DFT results

SrPbZrTiO6 (P4mm), on the lattice of BaPbZrTiO6 / HSE06 / calculated electronic band gap: 3.30 eV
MoSSe (P-6m2, No. 187) / LDA / cell volume per atom: 18.2 Å3/atom
ordered CdS0.5Te0.5 (P3m1, No. 156), +0.75% biaxial strain in the (0001) plane / PBEsol / strain along the (0001) plane normal: -0.644 %
MoSeO4 (P2/m) / LDA / cell volume per atom: 11.3 Å3/atom
TiNbO4 (I-4m2, No. 119), at 2.5 GPa / MACE-MPA-0 (machine-learned potential) / cell volume per atom: 12.3 Å3/atom
Y4Pd4SiBi (P4/m, No. 83) / PET-OMAD-S (machine-learned potential) (remark: without LO-TO splitting) / highest Γ-point phonon frequency: 196 1/cm
CaRuO3 (I4/mcm, No. 140), on the lattice of SrRuO3 / PBEsol / total magnetic moment per atom: 0.33 μB per atom
orthorhombic LuCrO3, at 9 GPa / PBEsol (remark: not the ground state) / lowest zone-centre optic mode frequency (negative when imaginary): 80.70 1/cm
Cd2TiSnO6 (R3, No. 146) / r2SCAN / cell volume per atom: 12.5 Å3/atom
Ga5AlN6 (P3m1), -1% biaxial strain in the (0001) plane / PBEsol+D3(BJ) / calculated E_g^dir: 2.248 eV
rhombohedral In2O3 / PBEsol / electron band mass: 0.15 m₀ [expt.: In2O3 (cubic, Ia-3): electron mass = 0.3 m_e]
GaAlNP (R3m, No. 160), at 5 GPa / PBEsol (remark: without LO-TO splitting) / highest Γ-point phonon frequency: 561 1/cm
YSc2GaN4 (I4/mmm, No. 139) / r²SCAN+SOC / electron band mass: 0.34 m₀
ordered Ta0.5Nb0.5C (Fd-3m, No. 227) / r2SCAN / average DOS within approximately ±0.4 eV of the Fermi level: 0.321 states/eV per atom / energy per atom referenced to the R-3m atomic arrangement: -0.085 meV per atom
InGaAl3As5 (R3m), +0.75% biaxial strain in the (0001) plane / PBE / cell volume per atom: 25.0 Å3/atom
LiAgAu2Cl8 (P-1) / SevenNet-0+D3(BJ) (machine-learned potential) / lowest zone-centre optic mode frequency (negative when imaginary): 18.80 1/cm
Fe3Si (Pm-3n) / WC / total magnetic moment per atom: 1.59 μB per atom [expt.: Fe3Si (D0_3, Fm-3m): saturation moment per atom = 1.27 μB (6.5 K, bulk, prepared at 800 C)]
alpha-MgCl2 (R-3m), at 4 GPa / BLYP+D3(BJ) / cell volume per atom: 19.6 Å3/atom [expt.: MgCl2 (R-3m) at ambient pressure: volume = 21.88 Å³/atom (diffraction)]
GaSb / PBE / cell volume per atom: 30.0 Å3/atom
TiP (P63/mmc, No. 194) / MACE-MPA-0 (machine-learned potential) / cell volume per atom: 15.3 Å3/atom
Sc4Al3N7 (R-3m, No. 166), -4.5% biaxial strain in the (0001) plane / r2SCAN / lattice parameter a: 2.924 angstrom / unit-cell parameter c: 52.99 angstrom / density: 4.555 g/cm3 / mean nearest-neighbor separation: 2.080 angstrom / minimum first-shell coordination distance d_min of Al: 2.033 angstrom / maximum distance from Al to its first-shell neighbors: 2.034 angstrom
LiAlF4 (Cmmm, No. 65) / PBEsol / ε_s: 6.5
In8Te2Se3S3 (Cm) / rev-vdW-DF2 / formation energy per atom: -0.46 eV per atom
Se (P3121, No. 152) / HSE06@PBE / calculated E_g^dir: 1.091 eV [expt.: smallest direct gap = 1.95 eV (at an unstated temperature)]
xenotime YPO4 / HSE06@PBE / calculated electronic band gap: 7.99 eV [expt.: optical gap = 8.55 eV (powder, 7 K, exciton peak in VUV luminescence excitation spectrum)]
Pb4SSe2Te (Pmmm) / PET-OMat-S (machine-learned potential) / cell volume per atom: 30.6 Å3/atom
ordered W0.125Mo0.875N (P3m1, No. 156) / PBEsol / lattice parameter a: 5.690 angstrom / unit-cell parameter c: 5.631 angstrom / density: 10.18 g/cm3 / mean nearest-neighbor separation: 2.134 angstrom
Cd3MgSn2O8 (Pm), +1% biaxial strain in the (100) plane / SevenNet-l3i5 (machine-learned potential) / elastic strain energy: 1.643 meV per atom / avg. in-plane stress (+ = tension): 2.029 GPa
cubic BaZrO3 (Pm-3m) / PBE / formation energy per atom: -3.26 eV per atom [expt.: formation enthalpy = -1780 kJ/mol, or -3.68 eV/atom (cubic perovskite, powder, 298.15 K, emf third-law analysis combined with binary oxide data)]
stannite-type Cu2ZnGeSe4, at 2 GPa / LDA / cell volume per atom: 21.0 Å3/atom [expt.: Cu2ZnGeSe4 (I-42m) at ambient pressure: volume = 21.73 Å³/atom (diffraction)]
Zn4S3Se (P3m1) / PET-OMat-S (machine-learned potential) / cell volume per atom: 21.0 Å3/atom
ordered Ga0.5Al0.5As (P3m1, No. 156) / SCAN / calculated E_g^dir: 1.016 eV